At the HSE06 level, a neutral Si vacancy defect (site 2 of 3) in ZnRu6Si5 (C2/m, monoclinic) (cell size N_atoms = 24) shows a density of states within about 0.4 eV of the Fermi level of 0.418 states/eV per atom. According to PBEsol, a neutral Bi vacancy defect in a sheet of In3Bi2SbTe9 (cell size N_atoms = 30) (remark: doubtful) has a work function of 4.73 eV. At the HSE06 level, Zn3HgSe2Te2 (R3m, rhombohedral) shows a theoretical gap between filled and empty levels of 0.505 eV. At the HSE06 level, a neutral In vacancy defect in GaInScN3 (Cc, monoclinic) (36-site supercell, all Δμ = 0 relative to the elemental phases) shows a formation energy of 6.29 eV. According to GAM, a neutral Pd vacancy defect (site 1 of 3) in Al3Pd4La2Si (P-4m2, tetragonal) (30-site supercell, all Δμ = 0 relative to the elemental phases) (remark: doubtful: it includes the strain energy of another functional's geometry) has a formation energy of 2.50 eV. At the evGW0@r2SCAN level, a neutral H interstitial in CaB2SnO6 (R-3) (40-atom cell) shows a theoretical widest gap near the Fermi level of 2.861 eV and a theoretical gap between filled and empty levels of 2.750 eV. According to rVV10, a sheet of CdSn2S3 (Imm2) (1 layer) has an electron affinity of 3.62 eV. At the HSE06 level, In substituting for Sn (next to 6 S) in PtSn3S7Se (Cm, monoclinic) (1 out of 6) (remark: doubtful: the moment doesn't fit the electron count, so bands are partly filled on this k-mesh) shows a theoretical widest gap near the Fermi level of 1.271 eV, a theoretical gap between filled and empty levels of 0.000 eV, a net spin moment of the cell of 0.750 μB and a largest spin moment on one atom of 0.150 μB. At the PBEsol level, N substituting for S in lautite (CuAsS) (1 out of 8) shows a density of states within about 0.4 eV of the Fermi level of 0.185 states/eV per atom. At the PBEsol level, Cu4Ca3 (R-3, rhombohedral) shows a density of states within about 0.4 eV of the Fermi level of 0.474 states/eV per atom. At the PBEsol level, the (1 1 0) surface plane of Cu4Rh3 (I4/mmm, tetragonal) (slab thickness = 3.8 Å) shows a surface energy of 2.34 J/m². According to MACE-MPA-0 (machine-learned potential), a neutral S vacancy defect (site 1 of 5) in Cd8S7Se (Pmm2, orthorhombic) (32-site supercell, all Δμ = 0 relative to the elemental phases) has a formation energy of 2.79 eV. At the HSE06 level, Al3NiNb2 (R-3m, rhombohedral) shows a theoretical band gap of 0.00 eV. At the HSE06 level, Cu2MgO4 (Imma, orthorhombic) shows a largest spin moment on one atom of 0.793 μB. Experiment gives CdGeAs2 (I-42d) a band gap of 0.57 eV. At the PBE0 level, chalcopyrite CdGeAs2 shows a theoretical widest gap near the Fermi level of 1.016 eV and a theoretical gap between filled and empty levels of 1.016 eV. At the HLE16 level, BiInRb2Br6 (R3, rhombohedral) shows a hole mass (harmonic mean over directions) of 0.398 m_e. According to LDA, the (1 0 0) surface plane of ZrHfCN (I-4m2, tetragonal) (slab thickness = 11.5 Å) (remark: doubtful) has a density of states within about 0.2 eV of the Fermi level of 0.204 states/eV per atom. At the HSE06 level, epsilon-Al8Fe5 (remark: doubtful: it includes the strain energy of another functional's geometry) shows a formation energy of -0.08 eV per atom. At the r²SCAN level, a neutral Sr antisite on the La site in Pt2LaSrP2 (P-3m1, trigonal) (cell size N_atoms = 24) shows a density of states within about 0.4 eV of the Fermi level of 0.366 states/eV per atom. According to r2SCAN+rVV10, As substituting for S (site 3 of 4) in Al4BaS7 (Pmn2_1, orthorhombic) (1 out of 14) has a net spin moment of the cell of 1 μB and a largest spin moment on one atom of 0.382 μB. At the MACE-MPA-0 (machine-learned potential) level, Ni2TiSc (P4/mmm, tetragonal) shows a shear modulus (Hill average) of 36.66 GPa, a Young's modulus (Hill average) of 99.50 GPa, an elastic constant C11 of 175.9 GPa, an elastic constant C12 of 102.4 GPa, an elastic constant C13 of 89.80 GPa and an elastic constant C33 of 139.4 GPa. According to PBEsol+DMFT, a (110) film of Co2PtAl3 (about 8 Å thick (on the ordered crystal's own axes), with Ru for the outermost Al) has a largest lasting moment of a d shell in the paramagnet of 0.954 μB, a largest instantaneous moment of a d shell of 1.693 μB and a mass enhancement of the quasiparticles of 2.006. According to HSE06, the (10-11) surface plane of hexagonal close-packed Ru (slab thickness = 10.2 Å) (remark: doubtful: it includes the strain energy of another functional's geometry) has a surface energy of 3.34 J/m². According to r2SCAN+rVV10, MoP2 (Cmc2_1, orthorhombic) has a density of states within about 0.2 eV of the Fermi level of 0.157 states/eV per atom.